DFT results

We ran r²SCAN on C2 Nb1 V1 (space group P-6m2) and found that its V/N is 11.9 Å³ per atom.
Experiment gives ZrH2 (I4/mmm) at ambient pressure a volume of 9.09 Å³/atom (diffraction). When epsilon-ZrH<sub>2</sub> (at a pressure of 8 GPa) is calculated with GGA-PBE, the V/N is 8.7 Å³ per atom.
When ordered Hf<sub>0.5</sub>Ti<sub>0.5</sub>B (space group P4/mmm) is calculated with GGA-PBE, the calculated energy gap is 0.00 eV.
Measurements on LiAlO2 (phase not stated) find a Debye temperature of 676 K (calorimetric, low-temperature heat capacity). When α-LiAlO<sub>2</sub> is calculated with PET-OMAD-S (machine-learned potential), the C44 is 50.53 GPa, the Poisson's ratio (Hill) is 0.219, the longitudinal wave speed c<sub>L</sub> in a polycrystal is 8.891 km s⁻¹, the v<sub>t</sub> (polycrystal) is 5.332 km s⁻¹ and the θ<sub>D</sub> from the mean sound velocity is 876.7 K.
We ran GGA-PBEsol on Al3 Rh2 Ru1 (space group P-3m1) and found that its formation enthalpy is -0.99 eV atom⁻¹.
We ran GGA-PBEsol on AlBN2 (space group R3m) (remark: doubtful) and found that its directional harmonic mean hole mass ⟨1/m<sub>h</sub>*⟩⁻¹ is 0.833 m₀.
Experimentally, unstrained Al (Fm-3m) has a volume of 16.41 Å³/atom (diffraction). We ran revPBE on Al (-0.5% [110] uniaxial strain) and found that its V/N is 16.3 Å³ per atom.
In experiments on K2PtCl6 (Fm-3m), the highest zone-centre phonon is 346 cm⁻¹ (cubic, powder, Raman and INS). When antifluorite K2PtCl6 is calculated with GGA-PBEsol (remark: without LO-TO splitting), the highest phonon wavenumber at q = 0 (without LO–TO splitting) is 345 cm^-1.
When Al3 B1 N2 P2 (space group P-4m2) is calculated with GGA-PBEsol, the lowest optical-branch frequency at the BZ center (negative for an imaginary mode) is 156.7 cm^-1.
We ran GGA-PBEsol on Ga1 Zr2 (space group I4/mcm) and found that its resistivity ρ at 300 K is 38.1 uOhm cm.
When PbMg2N2 (space group P-3m1) is calculated with B3LYP (remark: doubtful: the step to a band edge, which was taken from another method's bands, may not hold here), the calculated smallest valence-to-conduction band gap at the same k-point is 1.476 eV.
We ran PET-MAD-S 1.6 (machine-learned potential) on O1 Zn1 (+0.5% isotropic strain within the (0001) plane) and found that its strain-induced change in total energy is 0.410 meV per atom and its half-trace of the in-plane stress tensor (compression negative) is 1.109 GPa.
We ran HSE06@PBE on B1 C1 Li1 (space group P6<sub>3</sub>/mmc) (at a pressure of 6 GPa) and found that its calculated smallest valence-to-conduction band gap at the same k-point is 1.984 eV.
We ran r²SCAN on WNbGeSi3 (space group P4mm) and found that its V/N is 14.4 Å³ per atom.
In experiments on CdS (F-43m) at ambient pressure, the volume is 24.81 Å³/atom (diffraction). When zinc-blende CdS (space group F-43m) (at 4 GPa) is calculated with GGA-PBE, the V/N is 24.5 Å³ per atom.
When Ba2 Cl3 F1 (space group Pn-3m) is calculated with LDA (remark: doubtful), the directional harmonic mean hole mass ⟨1/m<sub>h</sub>*⟩⁻¹ is 1.073 m₀.
When GeSi3 (space group P-4m2) (+3.6% biaxial strain in the (110) plane) is calculated with r²SCAN, the V/N is 21.6 Å³ per atom.
When rock-salt ScSb (space group Fm-3m) is calculated with GGA-PBEsol, the density of states N(E) averaged over approximately E<sub>F</sub> ± 0.2 eV is 0.187 states/eV per atom, the average electron speed at the Fermi level is 6.856 10⁵ m/s, the shear modulus (VRH average) is 37.44 GPa, the VRH-averaged elastic modulus E is 95.73 GPa, the C11 is 169.2 GPa and the C12 is 23.39 GPa.
As measured, unstrained ZnS (wurtzite 2H, P63mc) has a density of 4.09 g/cm³ (X-ray density). As measured, unstrained ZnS (wurtzite, P63mc) has a = 3.814, c = 6.258 Å (metastable phase, stable above 1020 C). When hexagonal ZnS (-0.8% isotropic strain within the (0001) plane) is calculated with GGA-PBEsol, the lattice parameter a is 3.751 angstrom, the lattice constant c is 6.237 angstrom, the crystallographic density D<sub>x</sub> is 4.259 g/cc, the ⟨d<sub>NN</sub>⟩ is 2.309 angstrom, the shortest Zn nearest-neighbour distance is 2.309 angstrom and the maximum distance from Zn to its first-shell neighbors is 2.318 angstrom.
Experimentally, Nb2C (hcp, P63/mmc) has a resistivity of 65 μΩ cm (298 K). When Nb2C (space group P-3m1) is calculated with r²SCAN, the resistivity ρ at 300 K is 22.9 uOhm cm.
When Ru2Ir (space group P-3m1) is calculated with GGA-PBEsol, the V/N is 13.6 Å³ per atom.
When rutile-type RhO<sub>2</sub> (-4.5% isotropic strain within the (110) plane) is calculated with GGA-PBEsol, the strain along the (110) plane normal is 2.755 %.
When Al2 In1 N4 Sc1 (space group R3m) is calculated with RPBE, the calculated smallest valence-to-conduction band gap at the same k-point is 2.393 eV.
When Al2 As2 In1 P1 (space group I-4m2) is calculated with GGA-PBEsol, the CBM effective mass is 0.11 m₀.